DFT results

compound & symmetry & case & method & cell volume per atom [Å³/atom] & experiment \\
\hline
TiCrB4 & Pbam & - & DFT-r2SCAN & 8.4 & - \\
ordered LiI0.5Br0.5 & R3 & - & DFT-PBE & 39.6 & - \\
HfV2 & I4_1/amd & spin-restricted & DFT-r2SCAN & 16.2 & HfV2 (Fd-3m): volume 16.97 Å³/atom (diffraction) \\
CoRuP & Pnma & - & r2SCAN+rVV10 & 12.5 & - \\
SrRhPt & Imma & - & DFT-r2SCAN & 19.3 & - \\
RaMn2Bi2 & I4/mmm & - & r2SCAN+rVV10 & 30.4 & - \\
AgAuI4 & P2_1/c & - & optB86b-vdW & 33.1 & - \\
Ca2Hf3Zr2O12 & P-1 & - & DFT-PBE & 12.8 & - \\
CeCuAs2 & P4/nmm & - & DFT-PBE & 19.8 & - \\
B4O5S & P2_1/m & - & r2SCAN+rVV10 & 12.1 & - \\
Ti6MoIr & I4/mmm & - & DFT-r2SCAN & 16.0 & - \\
Ga2SnAs2Se & R3m & - & DFT-r2SCAN & 24.6 & - \\
CsLaOs2O7 & P4/mmm & - & DFT-r2SCAN & 15.0 & - \\
LaVO4 & P6_222 & - & DFT-r2SCAN & 17.9 & LaVO4 (P21/c): volume 13.90 Å³/atom (293 K, diffraction) \\
Na2TiF6 & P-31c & - & DFT-r2SCAN & 13.4 & Na2TiF6 (P-3m1): volume 13.93 Å³/atom (diffraction) \\
Li3Ca4Y2Al9 & R-3m & - & DFT-r2SCAN & 21.3 & - \\